First-principles data

SSeW, two-dimensional crystal, strained +0.75% along both in-plane axes
functional: GGA-PBEsol
remark: without LO-TO splitting
top zone-centre optical mode: 416 1/cm

OSTa in Cmmm, no. 65
functional: GGA-PBE
remark: without LO-TO splitting
top zone-centre optical mode: 592 1/cm

anatase titanium dioxide in I41/amd, no. 141, (001) in-plane biaxial strain of +1.2%
functional: GFN1-xTB (tight binding)
calculated minimum direct energy gap: 1.745 eV
observed: unstrained TiO2 (anatase, I41/amd): smallest direct gap 3.98 eV (experiment quoted from earlier work)

TlGaSeTe in C2
functional: rSCAN
electron effective mass m*: 0.23 mₑ